Simulation summary

SrMg2Sb2 in P-3m1, trigonal was studied in PET-MAD-S 1.6 (machine-learned potential), where its volume equals 30.3 A^3/atom. Experiment gives SrMg2Sb2 (P-3m1) a volume of 29.96 Å³/atom (diffraction).